Relaxed structures from a DFT study of interstitial Ta in HfS2 (P-3m1)

They can include metastable forms and reference structures, such as a clean host or a free molecule. Learned potentials proposed many of the starting structures, and made any amorphous part.

A periodic cell (Hf18S36Ta, charge -1), relaxed in r2SCAN+rVV10:
55
Lattice="10.8913 0 0 5.4457 9.4321 0 0 0 11.7602" pbc="T T T"
Hf 3.668 0.032 0.038
Hf 7.249 0.032 0.038
Hf 1.858 3.162 0.039
Hf 9.058 3.153 0.033
Hf 3.661 6.257 0.043
Hf 7.261 6.26 0.021
Hf 5.446 3.14 0.111
Hf 10.902 6.292 0.068
S 3.618 2.086 1.51
S 7.298 2.083 1.512
S 9.067 5.236 1.491
S 12.717 5.245 1.479
S 5.464 5.268 1.516
S 10.901 8.389 1.479
S 14.515 8.376 1.545
S 10.937 2.104 1.558
S 7.286 8.407 1.553
Ta 0.002 0.002 2.937
S 9.055 1.029 4.319
S 1.825 1.06 4.329
S 5.404 7.332 4.315
S 5.442 1.048 4.395
S 3.623 4.192 4.394
S 7.274 4.2 4.382
S 10.879 4.168 4.358
S 12.724 7.349 4.363
S 9.043 7.353 4.362
Hf 5.438 3.145 5.804
Hf 12.679 3.178 5.831
Hf 7.282 6.283 5.84
Hf 10.896 6.295 5.762
Hf 14.483 6.274 5.835
Hf 9.092 9.405 5.835
Hf 12.674 9.403 5.835
Hf 9.08 3.176 5.852
Hf 16.315 9.418 5.875
S 3.602 2.091 7.235
S 7.255 2.085 7.229
S 5.431 5.244 7.233
S 10.882 2.111 7.279
S 9.087 5.251 7.255
S 12.666 5.258 7.275
S 7.265 8.371 7.274
S 10.883 8.352 7.276
S 14.484 8.366 7.271
S 1.857 1.069 10.364
S 5.459 1.084 10.357
S 9.075 1.065 10.358
S 3.676 4.178 10.359
S 7.254 4.185 10.378
S 10.909 4.192 10.402
S 5.458 7.325 10.354
S 12.741 7.346 10.399
S 9.086 7.35 10.403
Hf 0.024 0.018 11.758

A periodic cell (Hf36S72Ta, charge +5), relaxed in r2SCAN+rVV10:
109
Lattice="10.8913 -6.2881 -5.8801 0 12.5762 -5.8801 10.8913 6.2881 5.8801" pbc="T T T"
Ta 10.894 6.289 -8.819
S 10.898 4.306 -7.357
S 9.181 7.279 -7.357
S 12.613 7.278 -7.355
S 10.895 -2.147 -7.258
S 9.077 1.049 -7.316
S 12.716 1.05 -7.316
S 7.273 4.195 -7.333
S 14.521 4.195 -7.33
S 5.451 7.332 -7.318
S 16.341 7.332 -7.316
S 3.591 10.506 -7.26
S 7.271 10.484 -7.314
S 10.896 10.474 -7.327
S 14.523 10.484 -7.313
S 18.201 10.507 -7.257
Hf 10.897 0 -5.88
Hf 8.988 3.08 -5.863
Hf 12.805 3.08 -5.861
Hf 7.163 6.238 -5.862
Hf 14.628 6.238 -5.861
Hf 5.45 9.433 -5.881
Hf 16.342 9.431 -5.879
Hf 9.073 9.546 -5.859
Hf 12.72 9.545 -5.859
Hf 10.898 6.286 -5.549
S 7.237 2.101 -4.45
S 10.896 2.146 -4.5
S 5.438 5.213 -4.452
S 7.309 8.357 -4.501
S 14.483 8.358 -4.499
S 10.898 -4.305 -4.399
S 12.716 -1.05 -4.443
S 9.077 -1.049 -4.442
S 14.555 2.099 -4.447
S 9.032 5.212 -4.419
S 12.761 5.211 -4.416
S 16.354 5.214 -4.448
S 3.632 8.379 -4.446
S 10.896 8.439 -4.417
S 18.162 8.38 -4.444
S 5.45 11.532 -4.443
S 9.096 11.55 -4.445
S 12.694 11.549 -4.443
S 16.343 11.531 -4.44
S 1.722 11.585 -4.402
S 20.072 11.584 -4.399
S 1.869 1.076 -1.462
S 9.068 1.062 -1.455
S 12.726 1.063 -1.452
S 19.924 1.076 -1.458
S 5.456 7.316 -1.459
S 16.337 7.313 -1.461
S 7.286 10.485 -1.46
S 14.505 10.485 -1.464
S 10.896 16.713 -1.461
S 5.462 1.073 -1.43
S 16.33 1.074 -1.425
S 3.663 4.189 -1.431
S 7.258 4.186 -1.427
S 10.896 4.194 -1.439
S 14.537 4.184 -1.424
S 18.129 4.187 -1.429
S 9.083 7.333 -1.441
S 12.71 7.332 -1.442
S 10.896 10.49 -1.432
S 9.096 13.603 -1.434
S 12.694 13.604 -1.434
Hf 10.896 0.063 -0.056
Hf 5.505 9.401 -0.061
Hf 16.288 9.4 -0.07
Hf 3.737 0.049 -0.016
Hf 7.282 0.029 0.002
Hf 14.511 0.028 0.007
Hf 18.055 0.049 -0.014
Hf 1.914 3.208 -0.017
Hf 9.094 3.165 0.003
Hf 12.699 3.167 0.004
Hf 19.879 3.208 -0.015
Hf 3.669 6.288 0.001
Hf 7.29 6.288 0
Hf 10.896 6.288 0
Hf 14.502 6.288 0.001
Hf 18.125 6.288 0.001
Hf 9.094 9.41 -0.002
Hf 12.7 9.409 -0.003
Hf 7.282 12.547 -0.001
Hf 14.51 12.548 -0.005
Hf 9.073 15.606 -0.018
Hf 12.72 15.607 -0.018
Hf 5.505 3.175 0.062
Hf 16.29 3.175 0.071
Hf 10.896 12.513 0.058
S 10.896 2.085 1.434
S 9.083 5.242 1.442
S 12.71 5.244 1.443
S 7.258 8.39 1.428
S 10.897 8.382 1.44
S 14.537 8.391 1.426
S 10.896 14.677 1.449
S 3.63 2.093 1.451
S 7.286 2.092 1.461
S 14.505 2.092 1.464
S 18.165 2.092 1.456
S 5.456 5.26 1.46
S 16.337 5.263 1.462
S 9.067 11.513 1.457
S 12.726 11.513 1.454
Hf 10.898 6.289 5.553

A periodic cell (Hf36S72Ta, charge +2, atomic moments summing to 0.7 μB), relaxed in r2SCAN+rVV10:
109
Lattice="10.8913 -6.2881 -5.8801 0 12.5762 -5.8801 10.8913 6.2881 5.8801" pbc="T T T"
Ta 10.89 6.288 -8.82
S 10.887 4.208 -7.395
S 9.075 7.315 -7.388
S 12.706 7.319 -7.383
S 10.89 -2.136 -7.268
S 9.069 1.041 -7.314
S 12.711 1.043 -7.315
S 7.264 4.192 -7.343
S 14.517 4.191 -7.344
S 5.433 7.336 -7.315
S 16.348 7.337 -7.317
S 3.595 10.499 -7.269
S 7.259 10.487 -7.318
S 10.889 10.473 -7.349
S 14.524 10.489 -7.318
S 18.186 10.5 -7.269
Hf 10.89 -0.001 -5.881
Hf 9.021 3.125 -5.875
Hf 12.762 3.125 -5.877
Hf 7.221 6.253 -5.879
Hf 14.562 6.252 -5.88
Hf 5.445 9.432 -5.881
Hf 16.336 9.431 -5.881
Hf 9.085 9.489 -5.881
Hf 12.696 9.489 -5.88
Hf 10.889 6.284 -5.817
S 7.247 2.108 -4.459
S 10.891 2.134 -4.494
S 14.534 2.11 -4.46
S 5.446 5.22 -4.462
S 12.719 5.233 -4.453
S 16.336 5.219 -4.462
S 7.294 8.364 -4.493
S 10.891 8.393 -4.459
S 14.487 8.364 -4.493
S 9.096 11.529 -4.461
S 12.687 11.532 -4.46
S 10.894 -4.209 -4.365
S 9.07 -1.043 -4.447
S 12.712 -1.042 -4.448
S 9.061 5.231 -4.45
S 3.631 8.376 -4.444
S 18.148 8.375 -4.444
S 1.815 11.548 -4.373
S 5.457 11.526 -4.446
S 16.324 11.526 -4.445
S 19.967 11.544 -4.378
S 12.717 1.06 -1.45
S 5.45 7.32 -1.45
S 7.278 10.484 -1.451
S 14.503 10.484 -1.451
S 1.829 1.056 -1.431
S 5.443 1.066 -1.419
S 9.065 1.059 -1.45
S 16.337 1.068 -1.42
S 19.954 1.054 -1.428
S 3.643 4.179 -1.422
S 7.25 4.186 -1.426
S 10.891 4.196 -1.44
S 14.531 4.187 -1.425
S 18.139 4.178 -1.422
S 9.079 7.335 -1.439
S 12.703 7.335 -1.438
S 16.331 7.319 -1.449
S 10.891 10.491 -1.425
S 9.095 13.619 -1.421
S 12.686 13.622 -1.42
S 10.89 16.758 -1.421
Hf 3.668 0.034 -0.001
Hf 7.263 0.008 0
Hf 10.892 0.032 -0.047
Hf 14.519 0.007 0
Hf 18.111 0.035 -0.001
Hf 1.869 3.162 -0.005
Hf 5.473 3.158 0.047
Hf 9.083 3.155 -0.002
Hf 12.698 3.155 -0.001
Hf 16.306 3.157 0.047
Hf 19.911 3.162 -0.004
Hf 3.64 6.287 -0.001
Hf 7.275 6.287 -0.001
Hf 10.891 6.288 -0.001
Hf 14.506 6.287 0
Hf 18.141 6.287 0
Hf 5.475 9.418 -0.048
Hf 9.083 9.42 0
Hf 12.698 9.42 0.001
Hf 16.307 9.417 -0.047
Hf 10.89 12.543 0.046
Hf 7.263 12.568 -0.002
Hf 14.519 12.567 -0.001
Hf 9.085 15.662 -0.001
Hf 12.696 15.663 0
S 7.278 2.091 1.45
S 10.89 2.084 1.424
S 9.079 5.24 1.437
S 12.702 5.24 1.438
S 5.45 5.256 1.449
S 16.331 5.255 1.449
S 7.25 8.388 1.424
S 10.89 8.379 1.439
S 14.53 8.388 1.425
S 9.064 11.515 1.449
S 12.716 11.516 1.449
S 3.625 2.095 1.462
S 14.503 2.091 1.45
S 18.156 2.096 1.463
S 10.892 14.678 1.468
Hf 10.892 6.291 5.817

A periodic cell (Hf36S72Ta, charge +4, atomic moments summing to 0.7 μB), relaxed in r2SCAN+rVV10:
109
Lattice="10.8913 -6.2881 -5.8801 0 12.5762 -5.8801 10.8913 6.2881 5.8801" pbc="T T T"
Ta 10.888 6.292 -8.819
S 10.888 4.264 -7.382
S 9.129 7.308 -7.378
S 12.648 7.308 -7.377
S 10.885 -2.139 -7.257
S 9.066 1.053 -7.312
S 12.707 1.053 -7.314
S 7.263 4.2 -7.335
S 14.512 4.201 -7.336
S 5.438 7.34 -7.318
S 16.339 7.341 -7.317
S 3.587 10.51 -7.265
S 7.259 10.49 -7.32
S 10.888 10.479 -7.338
S 14.517 10.493 -7.316
S 18.188 10.513 -7.261
Hf 10.887 0.006 -5.878
Hf 8.993 3.103 -5.866
Hf 12.782 3.103 -5.867
Hf 7.176 6.25 -5.87
Hf 14.6 6.25 -5.87
Hf 5.443 9.438 -5.883
Hf 16.333 9.439 -5.881
Hf 9.071 9.531 -5.871
Hf 12.705 9.532 -5.869
Hf 10.888 6.298 -5.671
S 7.237 2.113 -4.451
S 14.54 2.111 -4.455
S 10.888 2.15 -4.498
S 5.439 5.225 -4.454
S 16.338 5.223 -4.455
S 7.298 8.367 -4.501
S 14.477 8.366 -4.5
S 9.091 11.549 -4.458
S 12.683 11.548 -4.454
S 10.89 -4.256 -4.376
S 9.069 -1.042 -4.44
S 12.708 -1.041 -4.444
S 9.042 5.231 -4.437
S 12.734 5.23 -4.438
S 3.626 8.385 -4.448
S 10.887 8.425 -4.435
S 18.15 8.383 -4.447
S 5.447 11.536 -4.446
S 16.329 11.535 -4.441
S 1.756 11.565 -4.383
S 20.021 11.564 -4.382
S 9.058 1.068 -1.46
S 12.721 1.069 -1.457
S 5.447 7.323 -1.456
S 7.277 10.49 -1.457
S 14.499 10.489 -1.454
S 1.84 1.071 -1.442
S 5.443 1.075 -1.428
S 16.331 1.078 -1.42
S 19.933 1.071 -1.439
S 3.646 4.189 -1.426
S 7.246 4.193 -1.429
S 10.89 4.202 -1.441
S 14.53 4.193 -1.422
S 18.126 4.188 -1.417
S 9.076 7.341 -1.443
S 12.702 7.34 -1.439
S 16.329 7.322 -1.45
S 10.888 10.497 -1.427
S 9.09 13.615 -1.43
S 12.686 13.616 -1.429
S 10.886 16.74 -1.449
Hf 10.889 0.061 -0.064
Hf 5.488 9.413 -0.057
Hf 16.288 9.413 -0.054
Hf 3.706 0.048 -0.011
Hf 7.269 0.025 -0.004
Hf 14.507 0.025 0.002
Hf 18.068 0.049 -0.006
Hf 1.891 3.197 -0.011
Hf 9.084 3.169 -0.003
Hf 12.693 3.168 0.001
Hf 19.884 3.196 -0.006
Hf 3.652 6.294 0
Hf 7.28 6.295 -0.002
Hf 10.887 6.295 0
Hf 14.496 6.294 0.005
Hf 18.125 6.294 0.007
Hf 9.083 9.418 -0.001
Hf 12.691 9.419 0.001
Hf 7.269 12.56 -0.002
Hf 14.506 12.56 -0.002
Hf 9.07 15.632 -0.014
Hf 12.705 15.634 -0.015
Hf 5.487 3.174 0.054
Hf 16.285 3.174 0.067
Hf 10.888 12.529 0.055
S 10.886 2.09 1.424
S 9.074 5.246 1.439
S 12.698 5.246 1.442
S 7.247 8.396 1.427
S 10.887 8.386 1.442
S 14.528 8.397 1.43
S 3.622 2.097 1.456
S 7.277 2.095 1.451
S 14.496 2.093 1.46
S 18.153 2.098 1.463
S 5.449 5.264 1.453
S 16.328 5.266 1.462
S 9.059 11.519 1.454
S 12.716 11.52 1.455
S 10.888 14.686 1.453
Hf 10.888 6.288 5.671

A periodic cell (Hf18S36Ta, charge +5), relaxed in r2SCAN+rVV10 with forces of up to 0.28 eV/Å left:
55
Lattice="10.8913 0 0 5.4457 9.4321 0 0 0 11.7602" pbc="T T T"
Hf 9.02 3.138 0.038
Hf 7.223 6.251 0.017
Hf 10.818 6.251 0.012
Hf 14.47 6.354 0.107
Hf 12.736 9.356 0.116
Hf 16.19 9.35 0.114
Hf 5.499 3.181 0.332
Hf 12.544 3.177 0.323
Hf 9.017 9.283 0.322
S 7.248 2.02 1.547
S 10.807 2.017 1.54
S 3.577 2.068 1.523
S 9.021 5.221 1.463
S 5.374 5.277 1.541
S 12.675 5.27 1.534
S 7.148 8.351 1.533
S 10.895 8.35 1.533
S 14.471 8.355 1.581
S 1.786 1.046 4.407
S 5.395 1.051 4.414
S 9.036 1.064 4.442
S 3.596 4.166 4.424
S 7.31 4.235 4.385
S 10.765 4.229 4.389
S 9.035 7.233 4.389
S 5.423 7.316 4.445
S 12.657 7.321 4.444
Hf 5.561 3.218 5.68
Hf 12.529 3.213 5.681
Hf 9.038 9.269 5.68
Hf 16.282 9.416 5.85
Hf 7.214 6.288 5.949
Hf 10.864 6.289 5.946
Hf 14.484 6.291 5.872
Hf 12.682 9.419 5.859
Hf 9.039 3.122 5.952
S 3.597 2.092 7.185
S 7.171 2.106 7.294
S 10.909 2.104 7.288
S 5.402 5.18 7.293
S 12.67 5.182 7.29
S 7.262 8.419 7.286
S 10.814 8.409 7.287
S 14.484 8.381 7.311
S 9.04 5.233 7.356
Ta 3.577 2.068 9.419
S 1.77 1.032 10.335
S 5.39 1.048 10.34
S 9.018 0.998 10.398
S 3.592 4.146 10.354
S 7.141 4.123 10.422
S 10.901 4.125 10.42
S 5.364 7.322 10.386
S 12.686 7.33 10.394
S 9.021 7.386 10.413

A periodic cell (Hf18S36Ta, charge +5), relaxed in HSE06 with forces of up to 0.10 eV/Å left:
55
Lattice="10.8913 0 0 5.4457 9.4321 0 0 0 11.7602" pbc="T T T"
Hf 3.706 0.04 0
Hf 1.89 3.188 0.001
Hf 9.006 3.181 0.003
Hf 3.63 6.218 0.009
Hf 7.26 6.214 0.006
Hf 10.887 6.285 0.023
Hf 5.448 3.146 0.182
S 10.89 1.969 1.486
S 3.594 2.073 1.504
S 7.301 2.068 1.5
S 9.063 5.231 1.457
S 12.717 5.235 1.457
S 5.446 5.287 1.503
S 7.148 8.446 1.479
S 10.895 8.397 1.453
S 14.63 8.449 1.484
Ta 10.89 0.004 2.936
S 1.711 0.985 4.39
S 5.449 1.038 4.423
S 9.193 0.99 4.392
S 10.894 4.148 4.37
S 3.623 4.203 4.417
S 7.28 4.204 4.416
S 9.04 7.367 4.373
S 12.746 7.363 4.368
S 5.453 7.468 4.386
Hf 10.894 6.29 5.691
Hf 5.454 3.153 5.85
Hf 9.082 3.223 5.87
Hf 12.71 3.218 5.864
Hf 7.333 6.256 5.868
Hf 14.451 6.252 5.871
Hf 9.141 9.401 5.876
Hf 12.637 9.391 5.877
Hf 16.332 9.43 6.224
S 3.594 2.081 7.238
S 7.307 2.07 7.238
S 5.445 5.299 7.233
S 10.9 2.169 7.339
S 9.127 5.271 7.266
S 12.661 5.27 7.263
S 10.895 8.329 7.271
S 14.464 8.349 7.345
S 7.325 8.355 7.342
S 1.879 1.087 10.293
S 9.016 1.08 10.292
S 5.442 7.265 10.295
S 5.445 1.107 10.363
S 10.894 4.139 10.4
S 3.682 4.166 10.369
S 7.214 4.167 10.366
S 9.034 7.364 10.395
S 12.747 7.355 10.394
Hf 0.009 0.004 11.41
Hf 7.199 0.034 11.756

A periodic cell (Hf18S36Ta, charge +4, net moment 1 μB), relaxed in HSE06 with forces of up to 0.10 eV/Å left:
55
Lattice="10.8913 0 0 5.4457 9.4321 0 0 0 11.7602" pbc="T T T"
Hf 3.694 0.035 0.002
Hf 7.21 0.028 0.001
Hf 1.886 3.176 -0.001
Hf 3.631 6.233 0.006
Hf 7.261 6.228 0
Hf 10.887 6.284 0.038
Hf 5.448 3.145 0.164
S 10.89 1.997 1.5
S 3.601 2.077 1.499
S 7.298 2.073 1.495
S 9.06 5.224 1.454
S 12.718 5.23 1.456
S 5.448 5.286 1.495
S 7.185 8.428 1.477
S 10.893 8.394 1.457
S 14.593 8.429 1.474
Ta 0.002 0.003 2.937
S 1.748 1.006 4.4
S 5.45 1.043 4.417
S 9.155 1.008 4.395
S 10.894 4.15 4.378
S 3.622 4.207 4.416
S 7.282 4.21 4.419
S 5.452 7.44 4.374
S 9.042 7.363 4.379
S 12.74 7.358 4.374
Hf 10.893 6.291 5.71
Hf 5.452 3.154 5.835
Hf 9.081 3.208 5.873
Hf 12.71 3.204 5.867
Hf 7.327 6.266 5.877
Hf 14.455 6.26 5.874
Hf 9.132 9.409 5.872
Hf 12.648 9.4 5.871
Hf 10.894 0.027 6.142
S 3.607 2.087 7.245
S 7.293 2.076 7.243
S 5.444 5.292 7.235
S 10.898 2.168 7.349
S 9.124 5.269 7.272
S 12.664 5.269 7.268
S 10.895 8.336 7.268
S 7.309 8.365 7.332
S 14.484 8.362 7.324
S 1.857 1.073 10.31
S 9.031 1.07 10.299
S 5.443 7.268 10.286
S 5.446 1.099 10.365
S 10.897 4.145 10.4
S 3.678 4.167 10.366
S 7.217 4.167 10.361
S 9.047 7.36 10.389
S 12.734 7.35 10.389
Hf 5.445 9.409 11.491
Hf 9.013 3.169 11.756

A periodic cell (Hf18S36Ta, charge +3), relaxed in HSE06:
55
Lattice="10.8913 0 0 5.4457 9.4321 0 0 0 11.7602" pbc="T T T"
Hf 7.226 0.029 0.005
Hf 3.639 6.246 0.01
Hf 5.45 3.147 0.147
Hf 10.891 6.28 0.063
S 3.606 2.082 1.493
S 7.299 2.082 1.492
S 10.9 2.063 1.53
S 9.054 5.226 1.457
S 12.724 5.229 1.459
S 5.454 5.279 1.493
S 7.24 8.409 1.528
S 10.891 8.398 1.457
S 14.548 8.403 1.523
Ta 0.002 0.002 2.936
S 9.102 1.026 4.347
S 5.44 7.372 4.341
S 1.792 1.032 4.35
S 5.452 1.035 4.415
S 3.616 4.209 4.416
S 7.286 4.21 4.419
S 10.889 4.157 4.379
S 9.043 7.356 4.381
S 12.733 7.354 4.378
Hf 10.891 6.289 5.725
Hf 5.448 3.151 5.811
Hf 9.084 3.194 5.877
Hf 12.701 3.19 5.864
Hf 7.311 6.274 5.881
Hf 14.465 6.275 5.88
Hf 9.114 9.409 5.868
Hf 12.662 9.397 5.876
Hf 10.89 0.003 5.958
S 3.611 2.091 7.239
S 7.285 2.079 7.24
S 5.44 5.275 7.237
S 10.894 2.118 7.3
S 9.115 5.263 7.273
S 12.665 5.262 7.267
S 10.89 8.339 7.267
S 7.281 8.379 7.301
S 14.509 8.379 7.306
S 1.834 1.06 10.331
S 9.064 1.058 10.336
S 5.447 7.314 10.334
S 5.45 1.097 10.366
S 3.677 4.174 10.366
S 7.225 4.174 10.36
S 10.899 4.16 10.393
S 12.727 7.345 10.396
S 9.059 7.356 10.392
Hf 5.453 9.43 11.676
Hf 3.679 0.035 11.758
Hf 1.874 3.166 11.753
Hf 9.029 3.165 11.752
Hf 7.26 6.243 11.757

A periodic cell (Hf18S36Ta, charge +1, net moment 2 μB), relaxed in HSE06:
55
Lattice="10.8913 0 0 5.4457 9.4321 0 0 0 11.7602" pbc="T T T"
Hf 3.658 0.027 0.02
Hf 7.248 0.021 0.023
Hf 1.854 3.152 0.015
Hf 9.059 3.158 0.02
Hf 3.646 6.267 0.028
Hf 7.265 6.268 0.021
Hf 5.451 3.147 0.113
Hf 10.906 6.295 0.065
S 3.619 2.087 1.495
S 7.294 2.084 1.492
S 10.909 2.099 1.513
S 9.072 5.238 1.464
S 12.721 5.235 1.466
S 5.457 5.27 1.496
S 7.272 8.399 1.517
S 10.895 8.393 1.467
S 14.536 8.393 1.513
Ta 0.002 0.002 2.937
S 1.806 1.043 4.361
S 5.446 1.044 4.406
S 9.068 1.037 4.356
S 3.62 4.2 4.407
S 7.269 4.197 4.409
S 10.885 4.166 4.378
S 5.432 7.338 4.361
S 12.723 7.348 4.379
S 9.047 7.352 4.382
Hf 5.434 3.142 5.808
Hf 12.696 3.169 5.845
Hf 10.891 6.289 5.761
Hf 9.076 3.168 5.852
Hf 7.281 6.276 5.853
Hf 14.487 6.282 5.858
Hf 9.094 9.417 5.85
Hf 12.683 9.409 5.853
Hf 16.317 9.423 5.916
S 3.61 2.093 7.247
S 7.269 2.084 7.242
S 5.435 5.256 7.244
S 10.889 2.114 7.282
S 9.099 5.252 7.258
S 12.671 5.252 7.26
S 7.272 8.375 7.28
S 10.886 8.35 7.259
S 14.494 8.371 7.301
S 1.847 1.065 10.332
S 5.455 1.086 10.374
S 9.068 1.061 10.351
S 3.67 4.184 10.374
S 7.242 4.183 10.375
S 10.905 4.18 10.39
S 5.453 7.323 10.352
S 12.731 7.344 10.388
S 9.072 7.352 10.391
Hf 0.023 0.014 11.718

A periodic cell (Hf18S36Ta, net moment 1 μB), relaxed in HSE06:
55
Lattice="10.8913 0 0 5.4457 9.4321 0 0 0 11.7602" pbc="T T T"
Hf 3.652 0.023 0.03
Hf 7.252 0.021 0.032
Hf 1.848 3.15 0.022
Hf 9.062 3.153 0.037
Hf 3.651 6.269 0.035
Hf 7.263 6.265 0.03
Hf 5.448 3.144 0.106
Hf 10.906 6.292 0.064
S 3.621 2.085 1.496
S 7.29 2.079 1.5
S 10.92 2.106 1.529
S 9.073 5.235 1.472
S 12.718 5.236 1.468
S 5.458 5.262 1.503
S 7.284 8.392 1.532
S 10.898 8.385 1.469
S 14.524 8.38 1.526
Ta 0.002 0.002 2.921
S 9.07 1.038 4.341
S 1.804 1.052 4.348
S 5.42 7.347 4.342
S 5.444 1.054 4.401
S 3.623 4.201 4.402
S 7.271 4.202 4.395
S 10.883 4.178 4.366
S 9.052 7.357 4.371
S 12.719 7.352 4.377
Hf 5.436 3.147 5.81
Hf 9.083 3.177 5.844
Hf 12.689 3.174 5.837
Hf 7.282 6.282 5.836
Hf 10.892 6.292 5.771
Hf 14.491 6.283 5.847
Hf 9.094 9.412 5.838
Hf 12.683 9.408 5.839
Hf 16.319 9.424 5.908
S 3.606 2.09 7.242
S 7.271 2.085 7.228
S 5.438 5.254 7.238
S 10.887 2.115 7.28
S 9.088 5.247 7.263
S 12.673 5.248 7.267
S 7.273 8.372 7.273
S 10.886 8.353 7.265
S 14.485 8.368 7.285
S 1.847 1.063 10.348
S 5.455 1.083 10.377
S 9.073 1.063 10.365
S 3.67 4.186 10.374
S 7.251 4.185 10.38
S 10.902 4.179 10.394
S 5.457 7.322 10.363
S 9.071 7.349 10.396
S 12.731 7.343 10.39
Hf 0.019 0.01 11.747

A periodic cell (Hf18S36Ta, charge -1), relaxed in HSE06:
55
Lattice="10.8913 0 0 5.4457 9.4321 0 0 0 11.7602" pbc="T T T"
Hf 0.024 0.019 0.001
Hf 3.666 0.035 0.036
Hf 7.254 0.033 0.038
Hf 9.058 3.15 0.036
Hf 1.857 3.156 0.033
Hf 3.666 6.259 0.044
Hf 7.255 6.263 0.022
Hf 5.449 3.141 0.104
Hf 10.902 6.292 0.063
S 3.622 2.09 1.503
S 7.296 2.084 1.508
S 9.063 5.237 1.488
S 12.72 5.244 1.47
S 5.465 5.265 1.512
S 10.901 8.389 1.47
S 14.522 8.381 1.543
S 10.953 2.093 1.566
S 7.286 8.43 1.559
Ta 0.002 0.002 2.937
S 9.054 1.007 4.314
S 1.819 1.055 4.33
S 5.388 7.343 4.308
S 5.44 1.048 4.404
S 3.621 4.193 4.403
S 7.278 4.199 4.386
S 10.876 4.17 4.361
S 12.719 7.345 4.37
S 9.044 7.352 4.365
Hf 5.439 3.145 5.81
Hf 12.675 3.177 5.829
Hf 7.283 6.286 5.837
Hf 10.892 6.295 5.769
Hf 14.484 6.28 5.84
Hf 9.087 9.402 5.835
Hf 12.676 9.4 5.837
Hf 9.087 3.173 5.851
Hf 16.316 9.417 5.873
S 3.592 2.087 7.231
S 7.263 2.083 7.221
S 5.436 5.248 7.226
S 10.884 2.105 7.278
S 9.082 5.246 7.261
S 12.664 5.253 7.272
S 10.881 8.348 7.276
S 7.264 8.363 7.274
S 14.482 8.362 7.271
S 1.86 1.073 10.364
S 5.461 1.088 10.358
S 9.076 1.073 10.359
S 3.678 4.183 10.361
S 7.259 4.189 10.373
S 10.905 4.189 10.408
S 5.457 7.332 10.356
S 12.748 7.349 10.403
S 9.077 7.353 10.412

A periodic cell (Hf18S36Ta, charge +3, net moment 2 μB), relaxed in HSE06:
55
Lattice="10.8913 0 0 5.4457 9.4321 0 0 0 11.7602" pbc="T T T"
Hf 7.228 0.021 0.001
Hf 9.027 3.167 0.003
Hf 3.631 6.249 0.011
Hf 7.261 6.239 0.002
Hf 10.891 6.288 0.043
Hf 5.446 3.145 0.137
S 10.906 2.022 1.463
S 3.607 2.079 1.489
S 7.299 2.076 1.488
S 9.061 5.229 1.456
S 12.718 5.234 1.456
S 5.453 5.282 1.49
S 7.204 8.433 1.462
S 10.896 8.397 1.454
S 14.581 8.419 1.454
Ta 0.002 0.002 2.937
S 1.759 1.016 4.42
S 5.447 1.04 4.419
S 9.136 1.003 4.41
S 3.622 4.202 4.416
S 7.281 4.205 4.417
S 10.888 4.154 4.384
S 5.435 7.414 4.411
S 9.041 7.361 4.386
S 12.734 7.356 4.385
Hf 10.895 6.291 5.736
Hf 5.449 3.149 5.83
Hf 9.081 3.196 5.871
Hf 12.71 3.187 5.862
Hf 7.313 6.267 5.87
Hf 14.473 6.266 5.877
Hf 9.115 9.417 5.872
Hf 12.661 9.406 5.875
Hf 0.005 0.007 6.121
S 5.443 5.274 7.246
S 3.614 2.093 7.255
S 7.284 2.081 7.25
S 10.895 2.158 7.345
S 9.112 5.261 7.276
S 12.664 5.263 7.268
S 10.892 8.34 7.27
S 7.31 8.359 7.343
S 14.478 8.361 7.342
S 1.863 1.074 10.292
S 9.03 1.077 10.287
S 5.447 7.279 10.29
S 5.45 1.096 10.363
S 3.677 4.173 10.366
S 7.229 4.174 10.358
S 10.897 4.162 10.389
S 12.726 7.344 10.38
S 9.056 7.355 10.382
Hf 16.334 9.43 11.512
Hf 3.681 0.029 11.758
Hf 1.869 3.169 11.757

A periodic cell (Hf18S36Ta, charge +2, net moment 3 μB), relaxed in HSE06 with forces of up to 0.11 eV/Å left:
55
Lattice="10.8913 0 0 5.4457 9.4321 0 0 0 11.7602" pbc="T T T"
Hf 3.672 0.022 0.003
Hf 7.238 0.019 0.004
Hf 1.857 3.168 0.002
Hf 9.047 3.171 0.013
Hf 3.637 6.26 0.013
Hf 7.27 6.255 0.012
Hf 10.9 6.294 0.043
Hf 5.45 3.147 0.117
S 10.905 2.042 1.445
S 7.22 8.425 1.447
S 3.609 2.082 1.481
S 7.298 2.078 1.482
S 9.073 5.239 1.459
S 12.719 5.24 1.456
S 5.454 5.279 1.486
S 10.898 8.395 1.456
S 14.577 8.418 1.451
Ta 0.002 0.002 2.936
S 1.763 1.018 4.422
S 5.445 1.043 4.419
S 9.12 1.012 4.424
S 3.62 4.198 4.416
S 7.269 4.194 4.413
S 10.888 4.157 4.386
S 5.436 7.394 4.429
S 9.042 7.357 4.393
S 12.733 7.353 4.391
Hf 5.44 3.145 5.83
Hf 10.893 6.287 5.757
Hf 9.073 3.181 5.861
Hf 12.703 3.177 5.86
Hf 7.291 6.262 5.861
Hf 14.485 6.268 5.872
Hf 9.104 9.419 5.87
Hf 12.671 9.412 5.87
Hf 16.321 9.427 6.101
S 3.612 2.095 7.26
S 7.273 2.086 7.255
S 10.89 2.15 7.336
S 5.439 5.26 7.256
S 9.107 5.256 7.269
S 12.667 5.255 7.27
S 10.888 8.343 7.27
S 7.303 8.355 7.332
S 14.469 8.354 7.35
S 1.872 1.081 10.286
S 9.037 1.081 10.297
S 5.452 7.287 10.299
S 5.454 1.092 10.363
S 3.675 4.181 10.364
S 7.235 4.179 10.363
S 10.9 4.177 10.38
S 12.729 7.343 10.374
S 9.067 7.35 10.376
Hf 0.017 0.011 11.532
